| Compound | Space group | System | Theory | Result | experimental value |
|---|---|---|---|---|---|
| BaCaNb2O6 | P4/mmm | - | revTPSS | computed band gap 0.00 eV | - |
| orthorhombic GeNbCSn | #25 | external pressure of 4.5 GPa | PBEsol | density of states within about 0.2 eV of the Fermi level 0.490 states/eV per atom; mean Fermi velocity 4.416 10⁵ m/s | - |
| S | Cmmm | - | SevenNet-l3i5 (machine-learned potential) | volume 17.0 Å³/atom | S (Fddd): volume = 25.76 Å³/atom (298 K, diffraction) |
| wurtzite ZnO | - | - | LDA | lattice constant a 3.187 Å; lattice constant c 5.153 Å; density 5.963 g/cm³; mean distance to the nearest neighbour 1.944 Å; shortest distance from O to its first shell of neighbours 1.944 Å; longest distance from O to its first shell of neighbours 1.950 Å | a = 3.25, c = 5.206 Å, density = 5.6 g/cm³ (zincite, synthetic) |